Simulation summary

Ca6Ge2O (space group Fm-3m), on the lattice of Ca6Sn2O; PBEsol+D3(BJ); calculated minimum direct band gap: 0.412 eV
cubic calcium metasilicate perovskite; WC; calculated minimum direct band gap: 5.006 eV
Tl3Ga3SeS2Te3 (space group P1, triclinic); HSE06+D3(BJ) (remark: doubtful); calculated minimum direct band gap: 1.171 eV
Cd2ZnO3 (space group Cc), at 10 GPa; r2SCAN50; calculated minimum direct band gap: 6.451 eV
1T-hafnium diselenide, +1.6% strain along [1-100], no Poisson relaxation; HSE06+D3; calculated minimum direct band gap: 2.147 eV; ΔE vs. the undeformed cell: 2.679 meV/atom; uniaxial stress (+ tensile, − compressive): 1.884 GPa [experimental value: unstrained HfSe2 (1T, P-3m1): smallest direct gap = 2.02 eV (reflectivity)]
MgBeGe2As4 (space group I-4, tetragonal); SCAN0; calculated minimum direct band gap: 2.240 eV
barium zirconate (BaZrO3) (space group I4/mcm, tetragonal), (001) in-plane biaxial strain of -1.5%; DSH; calculated minimum direct band gap: 6.118 eV [experimental value: unstrained BaZrO3 (cubic perovskite, Pm-3m): smallest direct gap = 4.86 eV (UV-visible transmittance)]
ordered W0.5Mo0.5S2 (space group P-6m2, hexagonal), (0001) in-plane biaxial strain of +1.5%; HSE06+D3(BJ); calculated minimum direct band gap: 1.723 eV [experimental value: unstrained W0.5Mo0.5S2 (alloy, P63/mmc): smallest direct gap = 1.86 eV (300 K, A exciton transition energy, exciton binding not added)]
PbP2O6 (space group C2/m, monoclinic); evGW0@r2SCAN; calculated minimum direct band gap: 6.909 eV
indium monosulfide (InS) (space group Pnnm, orthorhombic), (010) in-plane biaxial strain of -1.5%; HSE06 hybrid DFT (remark: doubtful: the result may owe much to the strain of another method's geometry); calculated minimum direct band gap: 2.488 eV [experimental value: unstrained InS (Pnnm): smallest direct gap = 2.45 eV (single crystal, 290 K, electroreflectance)]
Ag2SiS3 (space group Cc, monoclinic), P = 6 GPa; r2SCANh; calculated minimum direct band gap: 2.929 eV
aluminum nitride (AlN) (space group P42/mnm, tetragonal), +3% uniaxial deformation along [110]; SCAN; calculated minimum direct band gap: 4.407 eV [experimental value: AlN (F-43m): smallest direct gap = 5.93 eV (film, spectroscopic ellipsometry)]
silver orthophosphate (Ag3PO4) (space group P-3m1, trigonal), -0.5% uniaxial deformation along [11-20]; DD-PBE0; calculated minimum direct band gap: 3.116 eV
CaIn2PbCl6 (space group R3); DD-r2SCANH; calculated minimum direct band gap: 5.373 eV
HfTi2SiO8 (space group Cmm2, orthorhombic), P = 4.5 GPa; PBEsol0; calculated minimum direct band gap: 4.132 eV
TaBiV2O10 (space group Amm2); DD-PBE0+SOC; calculated minimum direct band gap: 2.780 eV
ordered AlP0.25As0.5Sb0.25 (space group P-42m, tetragonal), +2.4% uniaxial deformation along [110]; HSE06 hybrid DFT; calculated minimum direct band gap: 1.182 eV
LaZnPO (space group R-3m, rhombohedral), -3% uniaxial deformation along [11-20]; HSE03; calculated minimum direct band gap: 1.782 eV; ΔE vs. the undeformed cell: 8.050 meV/atom; uniaxial stress (+ tensile, − compressive): -4.657 GPa [experimental value: unstrained LaZnPO (P4/nmm): band gap = 1.5 eV (approximate)]
ordered RbBaAs0.5Sb0.5 (space group P4mm, tetragonal); HSE06 hybrid DFT; calculated minimum direct band gap: 1.287 eV
NaCaAs (space group F-43m); MN15; calculated minimum direct band gap: 3.297 eV
ordered Mg0.25Zn0.75S0.625Se0.375 (space group P3m1, trigonal); HSE06 hybrid DFT; calculated minimum direct band gap: 2.797 eV
Ga3AlPAs3 (space group Pmm2), -3% biaxial strain in the (001) plane; HSE06 hybrid DFT; calculated minimum direct band gap: 2.036 eV
GaAl6BN8 (space group F-43m), at 3 GPa; HSE06 hybrid DFT; calculated minimum direct band gap: 4.503 eV
Al3NP2 (space group P-4m2), -1.5% uniaxial strain along [001]; mTASK; calculated minimum direct band gap: 1.514 eV